First-principles data

According to GGA-PBEsol, La2MnCoGe2 (P-4m2) (remark: doubtful) has a net moment of 0.23 μB per atom.
At the RPBE level, Co2Ni2CuPd (P3m1) (1 + 1 superlattice) shows a net moment of 0.85 μB per atom.
According to GGA-PBEsol, hexagonal tricobalt nitride has a net moment of 0.61 μB per atom.
At the GGA-PBE level, BaSrMnWO6 (F-43m) (superlattice, 1/1 stacking) shows a net moment of 0.48 μB per atom.
At the r²SCAN+rVV10 level, Co3SiGe (P-6m2) (superlattice, 1/1 stacking) shows a net moment of 0.52 μB per atom.
According to PW91, a sheet of VTe2 (two layers, turned 180°, Te over a deeper Te) has a net moment of 0.30 μB per atom.
At the LDA level, Cu2AlInO4 (P3m1) (1 + 1 superlattice) (remark: doubtful: the run may have ended in a false, metastable or unconverged electronic or spin state) shows a net moment of 0.14 μB per atom.
According to revPBE, antiperovskite ZnCCo3 has a net moment of 0.22 μB per atom.
At the LDA (VWN) level, cubic Laves phase HfFe2 shows a net moment of 1.02 μB per atom. In the lab, it shows a net moment of 1.12 μB/atom (at 4.2 K).
At the HSE level, a two-dimensional structure of NiClBr (bilayer, 180° twist, Cl on top of Ni) shows a net moment of 0.67 μB per atom.
According to RPBE, NiPt2 (Fm-3m) has a net moment of 0.55 μB per atom.
At the r²SCAN+rVV10 level, a two-dimensional structure of iron dibromide (bilayer, 0° twist, Br over deeper-lying Br) shows a net moment of 1.33 μB per atom.
According to GGA-PBEsol, VWFe4Al2 (P4/mmm) (superlattice, 1/1 stacking) has a net moment of 0.09 μB per atom.
At the r²SCAN level, double perovskite Ba2MnWO6 (Fm-3m) shows a net moment of 0.50 μB per atom.
At the GGA-PBEsol level, Mn2NiCuBi2 (P-4m2) shows a net moment of 1.45 μB per atom.
At the GGA-PBE level, TiAu (P-6m2) (superlattice, 1/1 stacking) shows a net moment of 0.40 μB per atom.
At the GGA-PBEsol level, MnFeCo2 (Immm) shows a net moment of 2.14 μB per atom.
According to GGA-PBE, CeYCu4Si2Ge2 (P4mm) (superlattice, 1/1 stacking) has a net moment of 0.04 μB per atom.
According to GGA-PBE, a sheet of NiBr2 (two layers, parallel, Br over a deeper Br) has a net moment of 0.67 μB per atom.
At the LDA level, Cr4CN3 (Cmmm) (remark: not the ground state) shows a net moment of 0.69 μB per atom.
At the LDA level, Cu2MnIn (Fm-3m) shows a net moment of 0.90 μB per atom. In experiments on it, the saturation moment per atom is 1 μB.
According to revPBE, a sheet of VSSe (two layers, parallel, Se over V) has a net moment of 0.20 μB per atom.
At the LDA level, a two-dimensional structure of MnBi2Te4 (parallel-stacked bilayer, Te on top of Te) shows a net moment of 0.71 μB per atom.
According to HSE, MnPtTeSe (Pmma) (superlattice, 1/1 stacking) (remark: not the ground state) has a net moment of 1.10 μB per atom.
At the GGA-PBEsol level, L10 NiPd (P4/mmm) (1 + 1 superlattice) shows a net moment of 0.53 μB per atom.
According to GGA-PBE, a two-dimensional structure of iron diiodide (bilayer, parallel stacking, I over Fe) has a net moment of 1.33 μB per atom.
According to GGA-PBE, HfCoNi (P-4m2) (superlattice, 2/2 stacking) has a net moment of 0.16 μB per atom.
At the r²SCAN+rVV10 level, a sheet of CoO2 (two layers, parallel, O over O) shows a net moment of 0.33 μB per atom.
According to r²SCAN, In2MnAlO6 (P-3m1) (2 + 2 superlattice) has a net moment of 0.40 μB per atom.
According to GGA-PBE, Co2NiIrAl4 (P4/mmm) (superlattice, 1/1 stacking) (remark: doubtful) has a net moment of 0.03 μB per atom.
At the GGA-PBEsol level, EuIn2Si2 (P4mm) shows a net moment of 1.37 μB per atom.
At the LDA level, TiVO4 (P-421m) (superlattice, 2/2 stacking) shows a net moment of 0.17 μB per atom.